r2SCAN+U predicts that W2Cl6F (space group P42/mmc) has a calculated least direct gap of 1.43 eV.
HSE predicts that Cu₂SiSe₂S (space group Cc) has a calculated least direct gap of 1.84 eV, a density of 4.77 g/cm³ and an energy above competing phases of -3 meV/atom.
HSE predicts that Ba₂InI₃F₂ (space group I4/mmm) has a calculated least direct gap of 1.98 eV.
HSE predicts that LiZnBO₃ (space group P6̄) has a calculated least direct gap of 5.26 eV.
HSE gives bismuth oxysulfide (space group Amm2) a calculated least direct gap of 2.58 eV.
HSE predicts that CsTaSe₃ (cesium tantalum selenide) (space group P6₃mc) has a calculated least direct gap of 0.55 eV.
r²SCAN gives Li₂Cu₂GeO₅ (space group C2) a calculated least direct gap of 0.60 eV.
HSE predicts that Tl2CdSiS4 (space group I-42m) has a calculated least direct gap of 1.64 eV and a calculated band gap with spin-orbit coupling of 1.39 eV.
r2SCAN+rVV10 predicts that RuClF₄ (space group C2/m) has a calculated least direct gap of 1.49 eV.
r2SCAN+U gives PdVF7 (space group Cm) a calculated least direct gap of 0.91 eV.
r2SCAN+U+rVV10 gives SrCrCl₄ (strontium chromium chloride) (space group I4/mcm) a calculated least direct gap of 2.51 eV.
HSE gives LiLu₂NbO₆ (lithium lutetium niobium oxide) (space group P2₁/c) a calculated least direct gap of 5.31 eV and a density of 7.75 g/cm³.
PBE0 gives BaBeSiO₄ (space group Cm) a calculated least direct gap of 7.14 eV, a density of 4.15 g/cm³ and an energy above competing phases of -8 meV/atom.
HSE predicts that YBiV₂O₈ (yttrium bismuth vanadium oxide) (space group I4̄) has a calculated least direct gap of 3.76 eV. Experimentally, Bi0.5Y0.5VO4 (alloy, I41/amd) has a band gap of 2.7 eV (diffuse reflectance onset).
r²SCAN gives Mg₃Sc₂Si₃O₁₂ (space group I4̄2d) a calculated least direct gap of 5.74 eV.
HSE gives the Cs-Pb-Sn-Bi compound Cs₂PbSnBi₂ (space group P3m1) a calculated least direct gap of 0.44 eV and a density of 6.23 g/cm³.